| formula | space group | theory | remark | result | experiment |
|---|---|---|---|---|---|
| monoclinic Ga3Te4Cl | Cm | r2SCAN+rVV10 | - | mean atomic volume 31.1 Å³/atom | - |
| triclinic ScNb3S5 | P1 | r2SCAN meta-GGA | - | ρ_calc 4.90 g cm⁻³; E_coh per atom 5.58 eV atom⁻¹ | - |
| orthorhombic Ba2PdRhN2 | Pmmm | r2SCAN meta-GGA | - | heat of formation -0.56 eV atom⁻¹ | - |
| rhombohedral CaLaNSe | R3m | r2SCAN meta-GGA | - | hydrostatic charge constant (dh) 4.8 pC/N; lowest principal piezoelectric d coefficient (E ∥ polar axis) -0.2 pC/N; maximum shear piezoelectric coefficient 52.6 pC/N; max. thickness-shear k² 15.4 % | - |
| rhombohedral KPd2O3 | R-3m | r2SCAN meta-GGA | - | mean atomic volume 16.6 Å³/atom | volume = 16.66 Å³/atom (293 K, diffraction) |
| cubic KNa2As | Fm-3m | HSE06 hybrid DFT | - | calculated direct gap Eg^dir 1.25 eV | - |
| Ta2O5 | I41/amd | DFT (PBEsol) | without LO-TO splitting | highest phonon wavenumber at q = 0 (without LO–TO splitting) 980 cm^-1 | - |
| tetragonal SrMgBi2 | P4/nmm | r2SCAN meta-GGA | - | mean atomic volume 32.2 Å³/atom | - |